Calculated properties

When hexagonal CsAcSe2 (cesium actinium selenide) [P6_3/mmc] is calculated with GGA-PBEsol, the bulk modulus B_0 is 32 GPa.

We ran SevenNet-0 (machine-learned potential) on trigonal Nb2CuCS2 [P3m1] and found that its average volume per atom is 15 Å³/atom.

When monoclinic C6N6O3 [P2_1] (at p = 2 GPa) is calculated with HSE06+D3, the average volume per atom is 12 Å³/atom.

When orthorhombic intermetallic Ba2Ni2Al [Immm] is calculated with MACE-MPA-0 (machine-learned potential) (remark: without LO-TO splitting), the highest optical phonon frequency at Γ is 308 cm⁻¹.

We ran r2SCAN meta-GGA on orthorhombic intermetallic Ti7W5 [Cmmm] (under biaxial strain of +3% in the (001) plane, other dimensions fixed) and found that its DOS near E_F (about ±0.4 eV) is 1.374 states/eV per atom, its elastic strain energy is 30.10 meV per atom and its average in-plane normal stress (+ tensile, − compressive) is 9.691 GPa.

When C10H8Br2Cl2N2Pd [P-1] is calculated with r²SCAN+D3(BJ), the lattice parameter a is 5.304 Å, the lattice parameter b is 7.074 Å, the length of lattice vector c is 9.507 Å, the calculated density is 2.388 g/cm^3, the nearest-neighbor distance averaged over all atoms is 1.326 Å and the minimum first-shell coordination distance d_min of H is 1.080 Å. When it is measured, a = 5.465, b = 6.96, c = 9.592 Å (150 K, X-ray diffraction, on the paper's own axes).

We ran SG4 on rhombohedral SnIn2Se4 (tin indium selenide) [R-3m] (R-3m site ordering, fraction of unlike pairs = 40%) and found that its DOS near E_F (about ±0.4 eV) is 0.152 states/eV per atom.

We ran r2SCAN meta-GGA on orthorhombic Ag2CuPS4 [Aem2] and found that its average volume per atom is 20 Å³/atom.

We ran GGA-PBEsol on monoclinic Sr2MgGa2As4 (strontium magnesium gallium arsenide) [C2/m] and found that its enthalpy of formation is -0.7 eV/atom.

When monoclinic Ba2LaIrO6 (barium lanthanum iridium oxide) [C2/m] (biaxially strained by +1% in the (001) plane) is calculated with r2SCAN meta-GGA, the DOS near E_F (about ±0.2 eV) is 0.359 states/eV per atom, the spin polarization around the Fermi energy is -100 %, the max. atomic spin moment m_s is 1.202 Bohr magnetons, the elastic strain energy is 1.229 meV per atom and the average in-plane normal stress (+ tensile, − compressive) is 1.386 GPa.

When orthorhombic HfGeO4 [Pmmn] (at the lattice parameters of HfTiO4) is calculated with GGA-PBEsol, the average electron effective mass is 0.24 m₀.

We ran MS1 on Rh5Co [P4/mmm] (-3% uniaxial strain along [001]) and found that its calculated E_g is 0.0 eV.

We ran r2SCAN meta-GGA on C40 TaSi2 [P6_422] (biaxially strained by -1.5% in the (0001) plane) and found that its average volume per atom is 14 Å³/atom. As measured, unstrained TaSi2 (P6422) has a volume of 14.47 Å³/atom (diffraction).

When monoclinic C6BrCl2N3O6 [C2] (at p = 1.5 GPa) is calculated with rVV10, the average volume per atom is 15 Å³/atom.

When triclinic C14H4Te12 [P-1] is calculated with r²SCAN+D3(BJ), the average volume per atom is 21 Å³/atom.

We ran N12 on trigonal intermetallic NbMn8Ni3 [P3m1] and found that its net magnetization is 0.0 μB per atom.

We ran SOGGA on cubic intermetallic AlRu7 [Fm-3m] and found that its DOS near E_F (about ±0.2 eV) is 1.124 states/eV per atom.

When tetragonal intermetallic Ta8Ru [I4/mmm] is calculated with PET-OMAD-S (machine-learned potential), the bulk modulus B_0 is 194 GPa.

When orthorhombic Sc2S2Te [Immm] is calculated with DFT-LDA, the average volume per atom is 23 Å³/atom.

When orthorhombic SnBr2 (tin bromide) [Pnma] (ε_[001] = +3%, uniaxial) is calculated with MS1, the hole effective mass (harmonic mean over directions) is 1.558 m₀.

When orthorhombic intermetallic Ta3Co [Cmcm] is calculated with GGA-PBEsol, the bulk modulus B_0 is 211 GPa.

When tetragonal intermetallic Ti5Mn4Co [P4/mmm] is calculated with PET-OMat-S (machine-learned potential), the modulus of rigidity (Hill average) is 58.78 GPa, the E_Hill is 157.2 GPa, the elastic stiffness constant C11 is 273.2 GPa, the elastic stiffness constant C12 is 110.2 GPa, the elastic stiffness constant C13 is 99.37 GPa and the elastic stiffness constant C33 is 283.8 GPa.

When monoclinic HfPtSe3Te [Cm] (at p = 1.5 GPa) is calculated with r²SCAN+rVV10, the DOS near E_F (about ±0.2 eV) is 0.203 states/eV per atom.

When trigonal Ba2ScAl3O8 (barium scandium aluminum oxide) [P3] is calculated with MACE-MPA-0 (machine-learned potential) (remark: without LO-TO splitting), the highest optical phonon frequency at Γ is 931 cm⁻¹.

When NiAs-type VS [P6_3/mmc] is calculated with PBEsol+SOC, the calculated E_g is 0.0 eV.

When trigonal Ba3TaTi2O9 (barium tantalum titanium oxide) [P-3m1] is calculated with MS-B86bl (remark: doubtful: it includes the strain energy of another functional's geometry), the enthalpy of formation is -3.0 eV/atom.

We ran GAM on trigonal Mg3Cd3S4Se2 [P3m1] (biaxially strained by -3% in the (0001) plane) and found that its average electron effective mass is 0.21 m₀.

When cubic intermetallic CaLi [Pm-3m] is calculated with DFT-LDA, the average volume per atom is 29 Å³/atom.

We ran r2SCAN meta-GGA on Ba2PtNi3 [R-3m] (-1% uniaxial strain along [0001]) and found that its average volume per atom is 19 Å³/atom.

When tetragonal intermetallic Sc4Ru [I4/m] is calculated with r2SCAN meta-GGA, the enthalpy of formation is -0.3 eV/atom.

When cubic perovskite KTaO3 (biaxially strained by +0.5% in the (110) plane) is calculated with r²SCAN-L, the elastic strain energy is 0.653 meV per atom and the average in-plane normal stress (+ tensile, − compressive) is 2.001 GPa.

When triclinic C2H8Cl2N4O2Zn [P-1] is calculated with GGA-PBEsol, the calculated lowest direct band-gap energy E_dir is 4.734 eV.